rigid-ion Morse (force field) gives TiSiO4 (space group P2) a min. optical phonon freq. at Γ (imag. as negative) of 32.10 cm⁻¹. PBE predicts that orthorhombic V3WO8 (space group Cmmm, #65) has a D_calc of 6.130 g/cm^3, a mean nearest-neighbour distance of 1.936 angstrom, a lattice parameter a of 6.521 angstrom, a cell parameter along the b axis of 6.623 angstrom, a c of 5.829 angstrom and a ⟨d⟩ from the W site to its 6 NNs of 1.952 angstrom. SevenNet-l3i5 (machine-learned potential) gives monoclinic HfSiN2O (space group Cc, #9) a cell volume per atom of 15.3 Å³/atom. SCAN gives cubic CdAu3 (space group Pm-3m, #221) a cell volume per atom of 17.6 Å³/atom. When CdAu3 (P4/mmm) is measured, the volume is 17.46 Å³/atom (diffraction). PBEsol predicts that tetragonal VHfO4 (space group P4/mmm, #123) (in the unit cell of HfZrO4) has a mean nearest-neighbour distance of 2.167 angstrom and a ⟨d⟩ from the V site to its 8 NNs of 2.159 angstrom. PBEsol predicts that tetragonal MoPO5 (space group P4/n, #85) has a magnetization M of 0.14 μ_B/atom. SevenNet-0 (machine-learned potential) predicts that tetragonal Gd2MgGe2 (space group P4/mbm, #127) (+0.5% isotropic strain within the (100) plane) has a cell volume per atom of 23.3 Å³/atom. In experiments on unstrained Gd2MgGe2 (P4/mbm), the volume is 22.77 Å³/atom (diffraction). PBEsol gives cubic titanium dioxide (space group Fd-3m, #227) (under an applied pressure of 4.5 GPa) a calculated lowest direct bandgap of 3.421 eV. Experiment gives TiO2 (anatase, I41/amd) at ambient pressure a smallest direct gap of 3.98 eV (experiment quoted from earlier work). PBEsol predicts that rhombohedral ordered Ta1.5Nb1.5Ge (space group R32, #155) (under uniaxial strain of -0.75% in the [0001] direction) has a calculated energy band gap of 0.00 eV. PBE predicts that Pt2NCl (space group P42) (+0.5% biaxial strain in the (001) plane) has a calculated energy band gap of 0.00 eV. LDA gives fluorite cerium dioxide a G_VRH of 87.27 GPa, a Hill Young's modulus E_H of 229.4 GPa, an elastic constant C11 of 374.9 GPa, an elastic constant C12 of 121.4 GPa and an elastic constant C44 of 67.71 GPa. Experimentally, it has a shear modulus of 82.7 GPa (cubic fluorite, ceramic, ultrasonic shear sound speed and XRD density), a Young's modulus of 249 GPa (fluorite, polycrystal, 298 K), a C11 of 403 GPa (fluorite, single crystal, 298 K), a C12 of 105 GPa (Brillouin scattering) and a C44 of 60 GPa (Brillouin scattering). LDA predicts that Sr3CuFe2O6 (space group P4/mmm) has a calculated energy band gap of 0.00 eV. PBEsol predicts that orthorhombic La2Sr3K2O7 (space group Immm, #71) (under uniaxial strain of +2.4% in the [100] direction) has a ΔE vs. the undeformed cell of 3.641 meV per atom and a uniaxial normal stress (compression negative) of 2.794 GPa. HSE06 gives an isolated sheet of ordered Sn0.5Ge0.5Se (uniaxial ε = +2% along the shortest lattice translation) a calculated lowest direct bandgap of 1.622 eV. PBE predicts that ScAl3O6 (space group R32) (R32 order with 50% unlike pairs) (remark: doubtful: it includes the strain energy of another functional's geometry) has an E_form of -3.06 eV/atom. PBE gives monoclinic W2ZnCdO8 (space group P2, #3) an E_form of -1.90 eV/atom.